DFT results

| formula | symmetry | system | experimental value | method | remark | result |
|---|---|---|---|---|---|---|
| ordered Si$_{0.5}$Sn$_{0.5}$ | Cm, #8 | at a pressure of 6 GPa | - | r2SCAN | - | V/N 25 Å^3/atom |
| TaPd$_{2}$ | Immm, #71 | - | - | r2SCAN | without LO-TO splitting | highest Γ-point phonon frequency 206 1/cm |
| Ti$_{6}$RhTe$_{2}$ | P-62m, #189 | - | - | HSE06 | - | calculated energy band gap 0.0 eV |
| SnAuAgIn | I-4m2 | - | - | r2SCAN+rVV10 | - | V/N 21 Å^3/atom |
| ordered CuSn$_{0.5}$Ge$_{0.5}$Te$_{2}$ | Fmm2, #42 | in the Na$_{2}$SnGeTe$_{4}$ lattice | - | PBEsol | - | electronic density of states near the Fermi level (within about 0.2 eV) 0.453 states/eV per atom |
| Mg2SnPbPAs3 | P1 | - | - | r2SCAN | - | Pb–neighbour distance averaged over the 4 closest atoms 2.691 angstrom |
| YLaRu$_{2}$Sn$_{2}$ | P4mm, #99 | - | - | r2SCAN | - | ρλ product along [001] 32.26 10⁻¹⁶ Ω m² |
| NbRh$_{2}$Al | P4/mmm, #123 | - | - | PBEsol | - | ΔH$_{f}$ -0.8 eV per atom |
| AgSc2AsSe2 | I-4m2 | - | - | HSE06 | - | electron band mass 1.03 m_0 |
| Sc2S3 | R-3 | - | Sc2S3 (Fddd): band gap = 2.53 eV (powder, diffuse reflection spectroscopy) | DD-r2SCANH+SOC | - | calculated minimum direct energy gap 3.026 eV |
| TaNb3W2Mo2 | I4mm | - | - | HSE06 | - | calculated energy band gap 0.0 eV |
| Y$_{3}$Au$_{2}$CuAl$_{3}$ | P-62m, #189 | - | - | r2SCAN | - | electrical resistivity at 300 K 26 μΩ-cm |
| IrPtNiSi3 | R3m | on the lattice of CoPtNiSi3 | - | r2SCAN | without LO-TO splitting | highest Γ-point phonon frequency 449 1/cm |
| ordered Ge$_{0.5}$Si$_{0.5}$SSe | C2, #5 | - | - | r2SCAN | - | minimum optical phonon frequency ω$_{min}$ at the Γ point (imaginary modes negative) 65.16 1/cm; direction-averaged lattice contribution to the thermal conductivity at 300 K 6.204 W/(m K); average κ$_{L}$ at 300 K (isotopically pure) 6.422 W/(m K) |
| Ta$_{4}$GaZnC$_{2}$ | P-6m2, #187 | - | - | SOGGA | - | ΔH$_{f}$ -0.5 eV per atom |
| η-AuSn$_{4}$ | Ccce, #68 | +0.8% (010) biaxial strain | unstrained AuSn4 (Aea2): volume = 24.84 Å³/atom (diffraction) | HSE06 | - | V/N 26 Å^3/atom |
| BaSr$_{2}$La$_{3}$N$_{3}$O$_{3}$ | Cm, #8 | - | - | r2SCAN | - | V/N 19 Å^3/atom |
| BeZnSeTe | R3m | - | - | r2SCAN | - | V/N 23 Å^3/atom |
| La$_{2}$CCl | R-3m, #166 | - | volume = 23.54 Å³/atom (diffraction) | r2SCAN | - | V/N 24 Å^3/atom |
| ZrPd$_{5}$ | Cmmm, #65 | - | - | HSE06 | - | minimum optical phonon frequency ω$_{min}$ at the Γ point (imaginary modes negative) 115.3 1/cm |
| In2SSeTe | P21/m, no. 11 | in the Sb2SSeTe lattice | - | HSE06+D3(BJ) | - | calculated minimum direct energy gap 0.994 eV |
| In2GaAs3 | I-4m2 | - | - | r2SCAN+SOC | doubtful: the gap is so narrow that the bands may be crossed or inverted | calculated energy band gap 0.1 eV |
| Ni$_{2}$Au | I4/mmm, #139 | - | - | HSE12 | doubtful: it relaxed to a cell whose proportions differ from the given one's by over 8% | magnetization M 0.7 Bohr magnetons per atom |
| Lu$_{10}$CuAu | I4/mmm, #139 | +1.2% uniaxial deformation along [001] | - | r2SCAN | - | V/N 27 Å^3/atom |
| Cu2HgSnTe4 | I-42m | +2.25% biaxial strain in the (001) plane, other dimensions held | - | r2SCAN | - | average distance from each atom to its closest neighbor 2.685 angstrom; shortest Sn–neighbor distance in the first coordination shell 2.842 angstrom; largest Sn–ligand distance in the first coordination shell 2.842 angstrom |
| Si4S7O | P1 | - | - | PBEsol | - | V/N 21 Å^3/atom |
| ScPt$_{2}$Cu | I4/mmm, #139 | - | - | PET-MAD-S 1.6 (machine-learned potential) | - | C44 79.16 GPa; Hill-averaged Poisson ratio 0.318; longitudinal wave speed c$_{L}$ in a polycrystal 4.140 km s⁻¹; v$_{t}$ (polycrystal) 2.140 km s⁻¹; θ$_{D}$^el 287.7 K |
| BaNi$_{2}$Si | R-3m, #166 | - | - | HSE06 | - | B$_{0}$ 77 GPa |
| ordered In$_{0.2}$Al$_{0.8}$P | I-4, #82 | - | - | LAK | - | V/N 22 Å^3/atom |
| SrPt$_{2}$Cd$_{3}$ | P6/mmm, #191 | - | - | HSE06 | - | C33 161.7 GPa; C44 38.67 GPa; Hill-averaged Poisson ratio 0.329; longitudinal wave speed c$_{L}$ in a polycrystal 3.436 km s⁻¹; v$_{t}$ (polycrystal) 1.733 km s⁻¹; θ$_{D}$^el 205.6 K |
| Pt2Cu3Ni3 | Fmmm | - | - | HSEsol | doubtful | polycrystalline shear modulus in the Voigt-Reuss-Hill approximation 60.41 GPa; Young's modulus (Voigt–Reuss–Hill average) 163.5 GPa; E$_{mix}$ (ref. PtNi$_{3}$ and PtCu$_{3}$, both Pm-3m) 10.94 meV per atom; Hill-averaged Poisson ratio 0.353; longitudinal wave speed c$_{L}$ in a polycrystal 4.580 km s⁻¹; v$_{t}$ (polycrystal) 2.182 km s⁻¹ |
| ScPtCoIn | F-43m, #216 | - | - | HSE06 | - | V/N 17 Å^3/atom |